We ran r²SCAN on C1 Ge4 (space group I-4m2, No. 119) and found that its mean atomic volume is 17.9 Å³/atom.
When VN (Fm-3m) is measured, the volume is 8.82 Å³/atom (293 K, diffraction). We ran GGA-PBE on vanadium nitride (VN) (space group P6<sub>3</sub>/mmc, No. 194) and found that its mean atomic volume is 8.7 Å³/atom.
In experiments on NiWO4 (P2/c), the volume is 10.65 Å³/atom (diffraction). We ran GGA-PBE on wolframite-type nickel tungstate (ferromagnetic configuration) and found that its mean atomic volume is 10.9 Å³/atom.
Experiment gives NbO2 (I41/a) a volume of 11.68 Å³/atom (diffraction). We ran SevenNet-0 (machine-learned potential) on rutile niobium dioxide (space group P4<sub>2</sub>/mnm, No. 136) and found that its mean atomic volume is 12.2 Å³/atom.
Experimentally, ZnTe (F-43m) has a volume of 28.22 Å³/atom (diffraction). When cubic zinc telluride is calculated with GGA-PBEsol, the mean atomic volume is 28.0 Å³/atom.
Experiment gives BaZrO3 (Pm-3m) a volume of 14.73 Å³/atom (diffraction). We ran optB88-vdW on cubic BaZrO3 (space group Pm-3m) and found that its mean atomic volume is 15.2 Å³/atom.
Measurements on Lu2Ge2O7 (P41212) find a volume of 12.43 Å³/atom (diffraction). We ran GGA-PBE on pyrochlore Lu2Ge2O7 (space group Fd-3m) and found that its mean atomic volume is 11.0 Å³/atom.
When Hf2 Zr1 (space group P-3m1, No. 164) (under 1 GPa) is calculated with GGA-PBE, the mean atomic volume is 22.6 Å³/atom.
When Cu1 Ga2 N4 Si1 (space group P-6m2, No. 187) (biaxial ε<sub>∥</sub> = +1.5%, (0001) plane) is calculated with GGA-PBEsol, the mean atomic volume is 10.5 Å³/atom.
As measured, unstrained Cs2O (R-3m) has a volume of 33.10 Å³/atom (diffraction). When anti-CdCl2-type cesium oxide (biaxial ε<sub>∥</sub> = +2.4%, (0001) plane) is calculated with r²SCAN (remark: doubtful: two programs disagree under PBEsol), the mean atomic volume is 34.8 Å³/atom.
When Fe3 Mo3 Sn2 (space group Amm2, No. 38) is calculated with GGA-PBEsol, the mean atomic volume is 15.2 Å³/atom.
When AuAlTe2 (space group P-3m1) is calculated with LDA, the mean atomic volume is 23.3 Å³/atom.
When ilmenite cadmium metastannate (biaxial ε<sub>∥</sub> = -1.5%, (0001) plane) is calculated with GGA-PBEsol, the mean atomic volume is 12.9 Å³/atom.
When Ge1 Hf1 O8 Zr2 (space group C222, No. 21) is calculated with SevenNet-0 (machine-learned potential), the mean atomic volume is 13.7 Å³/atom.
When ordered Hf<sub>0.75</sub>Zr<sub>0.25</sub>N (space group Pm-3m, No. 221) is calculated with GGA-PBEsol, the mean atomic volume is 11.4 Å³/atom.
Experiment gives Cu2ZnSiS4 (Pmn21) a volume of 18.26 Å³/atom (296 K, diffraction). When copper zinc silicon sulfide (Cu<sub>2</sub>ZnSiS<sub>4</sub>) (space group Pmn2<sub>1</sub>, No. 31) is calculated with PET-OMat-S (machine-learned potential), the mean atomic volume is 18.3 Å³/atom.
We ran r2SCAN+rVV10 on ordered Cd<sub>0.5</sub>Hg<sub>0.5</sub>Se (space group P-4m2, No. 115) (biaxial ε<sub>∥</sub> = -3%, (001) plane) and found that its mean atomic volume is 28.4 Å³/atom.
When Fe7 Ru1 (space group P-6m2, No. 187) (under 4 GPa) is calculated with optB88-vdW (remark: doubtful), the mean atomic volume is 10.6 Å³/atom.
Experimentally, GeO2 (P42/mnm) has a volume of 9.22 Å³/atom (diffraction). We ran GGA-PBEsol on β-quartz germanium dioxide (space group P6<sub>2</sub>22, No. 180) and found that its mean atomic volume is 16.5 Å³/atom.
When Cl6 Cs2 Sb1 (space group I4<sub>1</sub>/amd, No. 141) (biaxial ε<sub>∥</sub> = -4.5%, (100) plane) is calculated with MACE-MPA-0 (machine-learned potential), the mean atomic volume is 34.3 Å³/atom.
We ran LDA on In1 Li1 O1 (space group P4/mmm, No. 123) (biaxial ε<sub>∥</sub> = -0.8%, (110) plane) and found that its mean atomic volume is 12.6 Å³/atom.
When Hf1 O2 Pb1 S1 (space group P4/mmm, No. 123) is calculated with LDA, the mean atomic volume is 16.5 Å³/atom.
When MgCoO2 (space group R-3m) is calculated with rigid-ion Morse (force field), the mean atomic volume is 9.5 Å³/atom.
In the lab, AuAl2 (Fm-3m) at ambient pressure shows a volume of 18.00 Å³/atom (diffraction). We ran GGA-PBEsol on purple plague (AuAl<sub>2</sub>) (under 10 GPa) and found that its mean atomic volume is 16.8 Å³/atom.
In experiments on unstrained MgSiO3 (Pbcn), the volume is 11.19 Å³/atom (diffraction). When protoenstatite (magnesium metasilicate) (biaxial ε<sub>∥</sub> = -2.4%, (001) plane) is calculated with rigid-ion Morse (force field), the mean atomic volume is 10.6 Å³/atom.
Experiment gives Pd (Fm-3m) a volume of 14.71 Å³/atom (diffraction). We ran PET-OMAD-S (machine-learned potential) on fcc palladium and found that its mean atomic volume is 14.5 Å³/atom.
When Ni3 Pt1 Si2 Ti2 (space group Pm, No. 6) (under uniaxial strain of +2.4% in the [001] direction) is calculated with GGA-PBE, the mean atomic volume is 13.3 Å³/atom.
We ran GGA-PBE on Mo2 Ni3 P1 (space group P6<sub>3</sub>/mmc, No. 194) and found that its mean atomic volume is 12.0 Å³/atom.
We ran MS2 on Hf1 O4 Sn1 (space group Cmmm, No. 65) and found that its mean atomic volume is 12.3 Å³/atom.
We ran GGA-PBE on C5 Nb2 Ta2 Ti1 (space group Cm, No. 8) and found that its mean atomic volume is 11.1 Å³/atom.
When O9 Sn2 Sr3 Zr1 (space group P-3m1, No. 164) is calculated with GGA-PBE, the mean atomic volume is 14.1 Å³/atom.
When unstrained BaO2 (I4/mmm) is measured, the volume is 16.52 Å³/atom (diffraction). We ran GGA-PBEsol on CaC2-type barium peroxide (biaxial ε<sub>∥</sub> = +0.8%, (100) plane) and found that its mean atomic volume is 16.2 Å³/atom.